r²SCAN+D3(BJ) run on C₃₈H₂₂ [P2₁/c], pressure: 2 GPa finished: longest C–neighbour distance in the first coordination sphere = 1.428 Å, relative volume change = -11.26 %
vdW-DF3-opt2 run on Ag₂SnGeTe₄ [Fmm2] (remark: doubtful: it includes the strain energy of another functional's geometry) finished: formation energy from the elements = -0.03 eV/atom
r²SCAN run on V₅RhSi₂ [P4̄m2] finished: DOS within ~0.2 eV of E_F = 0.662 states/eV per atom
PET-MAD-S 1.6 (machine-learned potential) run on BaSb [P63/mmc] finished: average volume per atom = 43.5 Å3/atom
optB86b-vdW run on PtAg2CuIn2 [P3m1] (remark: doubtful: it includes the strain energy of another functional's geometry) finished: formation energy from the elements = -0.09 eV/atom
HSE run on MgCdZnHgTe₄ [Pmm2], ε_[010] = -2%, uniaxial finished: computed minimum vertical band gap = 1.413 eV
RPA@r²SCAN run on CaAgTe2 [P4/mmm] finished: formation energy from the elements = -0.80 eV/atom
WC run on NbRu₃ [I4/mmm] (remark: doubtful: it includes the strain energy of another functional's geometry) finished: formation energy from the elements = -0.07 eV/atom
GGA-PBEsol run on Fe₅Ga₂Si [I4/mmm] (remark: without LO-TO splitting) finished: top zone-centre optical mode = 372 cm-1
LAK run on Np [Im3̄m] finished: average volume per atom = 17.6 Å3/atom; vs measured: Np (Pnma): volume = 19.22 Å³/atom (diffraction)
OFR2 run on Ru₃Co₂Al₅ [R3̄m] finished: formation energy from the elements = -0.63 eV/atom
r²SCAN run on wurtzite HgSe finished: calculated density = 7.845 g/cm³, average nearest-neighbor distance = 2.676 Å, a-axis lattice constant = 4.372 Å, c = 7.151 Å, min. NN distance for Hg = 2.676 Å; vs measured: HgSe (sphalerite, F-43m): density = 8.25 g/cm³
HSE run on Ti₃Rh₆Fe₂Ir [C2/m] (remark: doubtful: the cell isn't fully relaxed) finished: net spin moment = 0.77 μ_B/atom
MVS run on Al₃P₂Sb [Immm] finished: DOS within ~0.2 eV of E_F = 0.174 states/eV per atom
HSE run on Ni7AuSn8 [P-3m1] finished: DOS within ~0.4 eV of E_F = 0.364 states/eV per atom, shear modulus (VRH average) = 47.19 GPa, VRH-averaged elastic modulus E = 125.3 GPa, C11 = 164.8 GPa, C12 = 107.9 GPa, C13 = 85.80 GPa
GGA-PBEsol run on Zr₈NiRuGa₂ [P422] finished: bulk modulus B_0 = 120 GPa
HSE run on Ga₅P₄As [R3̄m], using the In₅P₄As cell parameters finished: computed energy band gap = 0.00 eV; vs measured: unstrained Ga5P4As (alloy, F-43m): band gap = 2.2 eV (300 K)
SCAN+rVV10 run on C₃₄H₁₆ [P2₁/c] finished: m_e* = 1.40 mₑ
rSCAN run on FeGe₂ [P4₂/mnm] finished: relative energy vs. the I4/mcm polymorph = 42.71 meV/atom
rSCAN run on SnSiGe2 [Pmc21] (remark: doubtful: the gap is so narrow that the bands may be crossed or inverted) finished: computed minimum vertical band gap = 0.085 eV
MS0 run on W₂Ir₃Ni₃ [P6̄m2] finished: DOS within ~0.2 eV of E_F = 0.739 states/eV per atom
PET-OMat-S (machine-learned potential) run on CsNa2P [Pmmn] finished: average volume per atom = 32.8 Å3/atom
PET-MAD-S 1.6+D3(BJ) (machine-learned potential) run on CuC₂N₃ [Cmcm], sheared by +1.2% between the [001] and [100] axes finished: E_strain = 0.020 meV/atom, shear component of the stress tensor = 0.037 GPa
r²SCAN run on CoPt₂Ni₅ [I4/mmm], ε_[001] = -0.75%, uniaxial finished: average volume per atom = 11.9 Å3/atom